DFT-r2SCAN predicts that Sr₂CdNBi [P4/mmm] has a mean atomic volume of 25.6 Å3/atom. DFT-PBEsol predicts that Pt₂SnGeO₂ [Pc] (1/1 superlattice) has a mean atomic volume of 14.9 Å3/atom. DFT-r2SCAN gives Y₃ZrRh₄ [P4/mmm] a mean atomic volume of 19.4 Å3/atom. When Ta (P-421m) is measured, the volume is 18.41 Å³/atom (diffraction). DFT (LDA) predicts that hcp tantalum metal has a mean atomic volume of 17.6 Å3/atom. When PbZrO3 (Amm2) is measured, the volume is 14.36 Å³/atom (diffraction). DFT-r2SCAN predicts that PbZrO₃ (lead zirconium oxide) [Amm2] has a mean atomic volume of 14.7 Å3/atom. In experiments on ZnSe (F-43m), the volume is 22.55 Å³/atom (diffraction). r2SCAN+D3(BJ) predicts that zinc-blende ZnSe has a mean atomic volume of 22.4 Å3/atom. DFT-PBEsol predicts that Ti₄CrWGa₄ [P4/m] has a mean atomic volume of 15.3 Å3/atom. TM predicts that LaAg₂AlIn [I4mm] (1/1 superlattice) has a mean atomic volume of 22.4 Å3/atom.